DFT results

tetragonal InBP₂ (#115) | GGA-PBEsol | energy of formation 0.04 eV per atom
alpha-TeO₂ | GGA-PBE (remark: without LO-TO splitting) | top optical phonon 727 cm⁻¹ [observed: highest zone-centre phonon 786 cm⁻¹ (at 85 K, by Raman scattering, on a single crystal)]
tetragonal PdAg₂H₄ (#139) | PET-OMAD-S (machine-learned potential) | energy of formation 0.12 eV per atom
Ga5Al3Se8 (P3m1), +3% biaxial strain in the (0001) plane | PBE+D3 | mean electron mass 0.10 electron masses
cubic Co₄CdCaO₈ (#216), under biaxial strain of -1% in the (001) plane | GGA-PBE | energy relative to the unstrained cell 0.857 meV/atom | mean in-plane stress, positive in tension -1.020 GPa
monoclinic Al₂YInN₄ (#8) | vdW-DF2 | calculated smallest direct gap 1.686 eV
t-NbLaO₄, at 9 GPa | GGA-PBE (remark: without LO-TO splitting) | top optical phonon 799 cm⁻¹ [observed: NbLaO4 (monoclinic fergusonite, C2/c) at ambient pressure: highest zone-centre phonon 803.4 cm⁻¹ (powder, 300 K, Raman spectroscopy)]
tetragonal W₂PbCaO₈ (#82), at 15 GPa | HSE | calculated band gap 3.46 eV
monoclinic NiCoMn₂ (#10) | GGA-PBE (remark: not the ground state) | mean distance from the Mn site to its 14 nearest neighbours 2.621 Å
trigonal In₂AuCu₂ (#156), ε_biax = +2% in the (101̄0) plane, all other strains zero | PET-OMAD-S (machine-learned potential) | energy relative to the unstrained cell 9.122 meV/atom | mean in-plane stress, positive in tension 3.958 GPa
2H-CuAlO2 (P63/mmc), -3.6% biaxial strain in the (0001) plane | GGA-PBEsol (remark: without LO-TO splitting) | top optical phonon 881 cm⁻¹ [observed: unstrained CuAlO2 (delafossite, R-3m): highest zone-centre phonon 767 cm⁻¹ (powder, Raman spectroscopy)]
tetragonal SnPbO₂ (#99) | rev-vdW-DF2 | lattice constant a 3.921 Å | lattice constant c 4.938 Å | density 7.830 g/cm³ | mean distance to the nearest neighbour 2.259 Å
orthorhombic TaZr (#65) | PET-OMat-S (machine-learned potential) (remark: without LO-TO splitting) | top optical phonon 121 cm⁻¹
L12 Zn₃Ti (#221) | DFT-LDA | density of states within about 0.2 eV of the Fermi level 0.774 states/eV per atom | mean Fermi velocity 3.622 10⁵ m/s
trigonal In₃ScO₆ (#164) | AM05 (remark: doubtful) | hole mass (harmonic mean over directions) 2.427 m_e
trigonal Sn₂TiHfO₈ (#156), under uniaxial strain of +1.5% in the [0001] direction | MACE-MPA-0 (machine-learned potential) | energy relative to the unstrained cell 1.106 meV/atom | uniaxial stress, positive in tension 0.830 GPa
orthorhombic VTiO₄ (#65), under biaxial strain of +2% in the (001) plane | GGA-PBE | lattice constant a 6.648 Å | lattice constant b 6.709 Å | lattice constant c 2.875 Å | density 4.217 g/cm³ | mean distance to the nearest neighbour 1.935 Å | shortest distance from O to its first shell of neighbours 1.925 Å
monoclinic Hg₅S₄Se (#8) | PET-OMat-S (machine-learned potential) | shear modulus (Hill average) 16.44 GPa | Young's modulus (Hill average) 44.20 GPa | Poisson's ratio (Hill average) 0.344 | longitudinal speed of sound in a polycrystal 3.091 km/s | transverse speed of sound in a polycrystal 1.506 km/s | elastic Debye temperature 166.4 K
Nb4CP3 (Pmmm), at 5 GPa | GGA-PBEsol | longest distance from C to its first shell of neighbours 2.430 Å | change in volume -2.449 %
cubic Co₇BiO₁₂ (#204) | PBE+U | lattice constant a 7.204 Å
rhombohedral NiMnC₂O₆ (#148) | PET-OMat-S (machine-learned potential) | elastic constant C44 43.90 GPa | Poisson's ratio (Hill average) 0.290 | longitudinal speed of sound in a polycrystal 6.833 km/s | transverse speed of sound in a polycrystal 3.713 km/s | elastic Debye temperature 571.9 K
InGaN2 (P-4m2), +1% biaxial strain in the (001) plane | HSE06@PBE | calculated band gap 1.33 eV [observed: In0.5Ga0.5N (alloy, wurtzite, P63mc): band gap 1.75 eV (film, 295 K, optical absorption)]
tetragonal Zn₅Ag₂Mn₃ (#123) | GGA-PBEsol | density of states within about 0.2 eV of the Fermi level 0.526 states/eV per atom | spin polarisation near the Fermi level -37.77 % | largest spin moment on one atom 2.764 μB
rock-salt YSe, under biaxial strain of -1% in the (001) plane | GGA-PBE (remark: without LO-TO splitting) | top optical phonon 212 cm⁻¹